First-principles data

- monoclinic NiPS3 (nickel thiophosphate) [C2/m, No. 12], (001)-plane biaxial strain: +3%: PBE+D3(BJ) largest local magnetic moment (spin contribution) 1.113 μB, elastic strain energy 16.69 meV per atom, mean biaxial stress (tension positive) 4.981 GPa [expt.: unstrained NiPS3 (monoclinic layered honeycomb, C2/m): ordered moment 1.05 μB (for Ni, quoted from earlier experiment)]
- GeScSbSe4 [I-4m2]: GGA-PBE (remark: doubtful: it includes the strain energy of another functional's geometry) heat of formation -0.6 eV/atom
- monoclinic GeSiN2O [P2_1, No. 4], (010)-plane biaxial strain: +1.5%: GGA-PBEsol maximum first-shell bond length around silicon 1.745 Å, strain component in the direction normal to (010) -0.352 %
- TiPtSi2 [Pmn21], -1.5% biaxial strain in the (001) plane: GGA-PBE N(E) within ~0.2 eV of EF 0.439 states/eV per atom, elastic strain energy 5.288 meV per atom, mean biaxial stress (tension positive) -3.818 GPa
- cubic Si4Ge3C [P-43m, No. 215]: GGA-PBE heat of formation 0.2 eV/atom
- orthorhombic HgZn3Se2Te2 [Pmm2, No. 25], (001)-plane biaxial strain: -1%: r²SCAN unit-cell edge length a 4.192 Å, unit-cell parameter b 4.211 Å, length of lattice vector c 12.22 Å, density 6.235 g/cm^3, mean nearest-neighbour distance 2.546 Å, min. Hg–1NN distance 2.678 Å
- Sb2Te3 (antimony tritelluride), 2D slab, both in-plane lattice constants changed by +3%: GGA-PBEsol conduction band minimum below the vacuum level 4.8 eV
- rhombohedral HfSnO4 [R-3m, No. 166], at 2.5 gigapascals: PET-MAD-S 1.6 (machine-learned potential) volume 11 Å3/atom
- simple cubic germanium: GGA-PBE volume 20 Å3/atom [expt.: Ge (Fd-3m): volume 22.63 Å³/atom (diffraction)]
- O3-NaCrO2 [R-3m], -2% uniaxial strain along [1-100]: LDA (remark: not the ground state) largest local magnetic moment (spin contribution) 2.993 μB, elastic strain energy 3.536 meV per atom, uniaxial tensile stress (negative in compression) -5.817 GPa
- tetragonal Ba2TiSnO6 [P4/mmm, No. 123], (001)-plane biaxial strain: -3%: GGA-PBE volume 13 Å3/atom
- tetragonal Cd2SeTe [P-4m2, No. 115]: GGA-PBE theoretical smallest valence-to-conduction band gap at the same k-point 0.379 eV
- GaGe2SbS5, 2D slab, in the ScGe2SbS5 lattice: GGA-PBE mean nearest-neighbour distance 2.630 Å, thickness excluding van der Waals radii 12.25 Å, mean distance d_avg of the 6 nearest atoms from the Ga site 2.619 Å
- NaSbO3 [P4/mbm]: r²SCAN (remark: doubtful) directionally averaged hole effective mass (harmonic mean) 1.257 m₀
- monoclinic MgCd3Zn2O6 [Cm, No. 8], (001)-plane biaxial strain: +0.8%: SevenNet-l3i5 (machine-learned potential) volume 15 Å3/atom
- TaSe2 (tantalum diselenide), 2D slab: GGA-PBEsol WF 4.7 eV
- Ni2AuSn [P4/mmm], +2.4% biaxial strain in the (001) plane: r²SCAN volume 15 Å3/atom
- rutile vanadium dioxide [P4_2/mnm, No. 136], -1% axial strain in the [100] direction: LDA N(E) within ~0.2 eV of EF 0.665 states/eV per atom, spin polarization near the Fermi level 44.86 %, largest local magnetic moment (spin contribution) 0.842 μB
- orthorhombic NbWCN [Pmn2_1, No. 31]: PET-MAD-S 1.6 (machine-learned potential) volume 11 Å3/atom
- orthorhombic TaNbP2 [Pmm2, No. 25], Pmm2 ordered phase, 12% dissimilar pairs: GGA-PBE E − E(Pmm2 order, 25% unlike pairs) 0.507 meV per atom
- monoclinic CoAg2Cu [P2/m, No. 10], (010)-plane biaxial strain: +1.6%: GGA-PBEsol N(E) within ~0.2 eV of EF 0.895 states/eV per atom, average electron speed at the Fermi level 3.070 10⁵ m/s, spin polarization near the Fermi level -66.97 %, largest local magnetic moment (spin contribution) 1.720 μB, elastic strain energy 4.672 meV per atom
- cubic CaPb3 [Pm-3m, No. 221]: LDA min. optical phonon freq. at Γ (imag. as negative) 46.29 cm^-1
- hexagonal WS2 (tungsten disulphide) [P6_3/mmc, No. 194]: GW (G0W0@LDA) theoretical E_gap 1.4 eV [expt.: band gap 1.4 eV (2H, bulk, indirect)]
- tetragonal TiCuAl [I4mm, No. 107]: GGA-PBEsol elastic constant C13 110.3 GPa, elastic constant C33 182.1 GPa, elastic constant C44 111.2 GPa, free-carrier plasma energy averaged over all directions 3.780 eV, ab-plane unscreened plasma frequency 3.576 eV, c-axis Drude plasma frequency 4.160 eV